First-principles data

NaBiS2 in R-3m by SCAN+rVV10 => volume per atom 30.0 Å³ per atom
Hf3Zn2In in P4/mmm, no. 123, uniaxial strain ∥ [001]: +1% by WC => D(E) averaged from about 0.2 eV below to about 0.2 eV above E_F 0.749 states/eV per atom
Ti2VB2 in P4/mbm, no. 127 by BEEF-vdW => D(E) averaged from about 0.2 eV below to about 0.2 eV above E_F 0.966 states/eV per atom
NiAl5 in C2/m, no. 12 by DFT (r2SCAN) => Debye temperature (elastic) 510.2 K
NbVPt3Zn in I4/mmm by SevenNet-0 (machine-learned potential) => formation energy -0.56 eV atom⁻¹
K2Cd2SSe2 in C2/m by optB86b-vdW => CBM effective mass 0.20 m0
YInS2 in P63/mmc, no. 194 by DFT (r2SCAN) => volume per atom 25.7 Å³ per atom
Be4CdS5 in I-4m2, no. 119 by PET-OMAD-S (machine-learned potential) => formation energy -0.97 eV atom⁻¹
RuSn2 in I4/mcm, no. 140 by WC => D(E) averaged from about 0.2 eV below to about 0.2 eV above E_F 0.659 states/eV per atom
InGa4As2Sb3 in Imm2, no. 44, biaxial ε_∥ = -1%, (001) plane by MACE-MPA-0+D3(BJ) (machine-learned potential) => volume per atom 27.2 Å³ per atom
In4Al2PSb5 in P3m1, no. 156 by PET-OMat-S (machine-learned potential) => formation energy -0.09 eV atom⁻¹
NiWF6 in R-3 by DFT (PBEsol) => formation energy -2.10 eV atom⁻¹
Mg2SeTe in R3m by DFT (r2SCAN) => lattice parameter along the a axis 4.379 Å, unit-cell parameter c 21.52 Å, density 3.557 g/cm³, mean distance to the closest neighbouring atom 2.631 Å, smallest first-neighbour distance of tellurium 2.744 Å, distance from Te to its farthest first-shell neighbor 2.791 Å
SrLa2InN in P4/mmm, no. 123 by DFT (PBEsol) => bulk modulus K 62 GPa
YBr3 (yttrium bromide) in R-3, no. 148 by PET-OMat-S (machine-learned potential) (remark: doubtful: it includes the strain energy of another functional's geometry) => formation energy -2.07 eV atom⁻¹; vs experiment: formation enthalpy -845.6 kJ/mol (298 K, solution calorimetry in 4 N HX)
ZrZnIn2 in P4/mmm, at 1.5 GPa by SevenNet-0 (machine-learned potential) => volume per atom 20.2 Å³ per atom
Ge5STe4 in C2/m, no. 12 by SevenNet-l3i5 (machine-learned potential) => volume per atom 25.6 Å³ per atom
RhRu3 in P63/mmc, no. 194 by DFT (r2SCAN) (remark: doubtful) => D(E) averaged from about 0.2 eV below to about 0.2 eV above E_F 0.919 states/eV per atom
InP in P4/nmm by rVV10 (remark: doubtful) => D(E) averaged from about 0.2 eV below to about 0.2 eV above E_F 0.358 states/eV per atom, average Fermi velocity 3.481 10⁵ m/s
Ra2CdSeO6 in Fm-3m, no. 225, same cell size and shape as Ra2ZnSeO6 by PET-MAD-S 1.6 (machine-learned potential) (remark: without LO-TO splitting) => top zone-centre optical mode 681 1/cm
Sr3CaN4H2 in P1, no. 1 by DFT (r2SCAN) => D(E) averaged from about 0.4 eV below to about 0.4 eV above E_F 0.368 states/eV per atom, maximum zone-centre phonon frequency ω_max of the modelled cell 1263 1/cm, mixing energy relative to Sr2N2H and Ca2N2H in the C2/c structure 6.282 meV/atom
Ag2CdSiTe4 in I-42m, no. 121, same cell size and shape as Ag2ZnSiTe4 by DFT (r2SCAN) (remark: without LO-TO splitting) => top zone-centre optical mode 372 1/cm
Pd5Au in P4/mmm, no. 123 by PET-OMat-S (machine-learned potential) => formation energy -0.03 eV atom⁻¹
AgAs in P-3m1, no. 164 by hybrid DFT (HSE06) (remark: doubtful: it includes the strain energy of another functional's geometry) => formation energy 0.20 eV atom⁻¹
YAgTiS4 in Imma, no. 74 by hybrid DFT (HSE06) => calculated electronic band gap 0.78 eV
BaLa2O4 in Fd-3m, no. 227 by PET-OMat-S (machine-learned potential) => volume per atom 20.9 Å³ per atom
Y4Te5Se3 in Fmm2, no. 42 by DFT (PBEsol) => volume per atom 25.7 Å³ per atom
La2Ir2Zn in Immm, no. 71 by DFT (r2SCAN) => electron-phonon coupling strength λ 0.876, average distance an electron travels between collisions at room temperature 3.285 nm
La2Co2SnSi in P4mm, no. 99 by N12 => volume per atom 20.8 Å³ per atom
Y3AlN in Pm-3m, +0.8% biaxial strain in the (111) plane by TM => calculated electronic band gap 0.00 eV
LaCaCu2Ga2 in P-3m1, no. 164 by hybrid DFT (HSE06) (remark: doubtful: it includes the strain energy of another functional's geometry) => formation energy -0.40 eV atom⁻¹
Sc3Sb2 in R-3m, no. 166 by MACE-MPA-0 (machine-learned potential) => volume per atom 26.1 Å³ per atom